{"compound": "Cu₄ZnCoPb₂Se₈", "space_group": "Amm2, No. 38", "method": "DFT (PBEsol)", "computed band gap [eV]": 0.00}
{"compound": "NiAgCu2", "space_group": "R3m", "system": "(11-20) surface, 6.6 Å film", "method": "HSE06 hybrid DFT", "computed band gap [eV]": 0.00}
{"compound": "AgCu2Al", "space_group": "Pmmn", "system": "(100) surface, 12.9 Å film", "method": "r²SCAN+SOC", "computed band gap [eV]": 0.00}
{"compound": "Sr2PbO4-type Mn₂GeO₄ (010)", "system": "13.9 Å thick film", "method": "HSE06 hybrid DFT", "remark": "not the ground state", "computed band gap [eV]": 1.92}
{"compound": "Hf₂Zr₇ (10-10)", "space_group": "P-62m, No. 189", "system": "22.4 Å thick film", "method": "HSE06 hybrid DFT", "computed band gap [eV]": 0.00}
{"compound": "Na₃BiO₄ (110)", "space_group": "P2/c, No. 13", "system": "8.5 Å thick film", "method": "DFT-LDA", "remark": "doubtful: the gap is so narrow that the bands may be crossed or inverted", "computed band gap [eV]": 0.02, "measured": "bulk Na3BiO4 (monoclinic, P2/c): band gap = 2.61 eV (powder)"}
{"compound": "KAsSeO₆ (11-20)", "space_group": "P312, No. 149", "system": "4.8 Å thick film", "method": "HSE06 hybrid DFT", "computed band gap [eV]": 4.77}
{"compound": "BaGaSnH (11-20)", "space_group": "P3m1, No. 156", "system": "9.0 Å thick film", "method": "HISS+SOC", "computed band gap [eV]": 0.85}
{"compound": "Pb₂SiO₄", "space_group": "Pnma, No. 62", "method": "SCAN+rVV10", "computed band gap [eV]": 3.45}
{"compound": "ScZr₂Bi (001)", "space_group": "Cmcm, No. 63", "system": "4.3 Å thick film", "method": "HSE06 hybrid DFT", "computed band gap [eV]": 0.00}
{"compound": "Ba₂InO₃Cl", "space_group": "P4/nmm, No. 129", "method": "HISS", "computed band gap [eV]": 4.17}
{"compound": "RbZnInAs2", "space_group": "C2/m", "system": "(100) surface, 6.7 Å film", "method": "HSE06 hybrid DFT", "computed band gap [eV]": 0.91}
{"compound": "MgCd₂S₃", "space_group": "Immm, No. 71", "method": "HSE06 hybrid DFT", "computed band gap [eV]": 1.66}
{"compound": "AlGaSe₃", "space_group": "Cc, No. 9", "method": "DSH", "computed band gap [eV]": 3.57}
{"compound": "BaAu2SnSb", "space_group": "I-4m2", "method": "r2SCAN meta-GGA", "computed band gap [eV]": 0.00}
{"compound": "Ag₃Bi₃ZrS₈", "space_group": "R-3m, No. 166", "method": "r²SCAN+rVV10", "computed band gap [eV]": 1.05}
{"compound": "SrPd₂Ge₂ (100)", "space_group": "I4/mmm, No. 139", "system": "6.6 Å thick film", "method": "optB88-vdW", "computed band gap [eV]": 0.00, "measured": "bulk SrPd2Ge2 (ThCr2Si2 type, I4/mmm): band gap = 0 eV (a metal, no gap)"}
{"compound": "PbCdSn₂Te₄", "space_group": "Pmmm, No. 47", "method": "HSE06 hybrid DFT", "computed band gap [eV]": 0.00}
{"compound": "CaRhNiSi2", "space_group": "I-4m2", "system": "(100) surface, 5.9 Å film", "method": "DFT-LDA", "computed band gap [eV]": 0.00}
{"compound": "BaSrW₂O₈", "space_group": "I-4, No. 82", "method": "WC", "computed band gap [eV]": 4.35}
{"compound": "GeSiC (110)", "space_group": "I4₁md, No. 109", "system": "5.9 Å thick film", "method": "rev-vdW-DF2", "computed band gap [eV]": 0.00}
{"compound": "Y₅P₄S (110)", "space_group": "I4/m, No. 87", "system": "12.5 Å thick film", "method": "DFT (PBEsol)", "computed band gap [eV]": 0.00}
{"compound": "Cs₂CeCl₆ (0001)", "space_group": "P-3m1, No. 164", "system": "12.0 Å thick film", "method": "DFT (PBEsol)", "computed band gap [eV]": 1.82}
{"compound": "Ca₄In₂O (001)", "space_group": "I4₁/amd, No. 141", "system": "20.5 Å thick film", "method": "r2SCAN meta-GGA", "computed band gap [eV]": 0.00}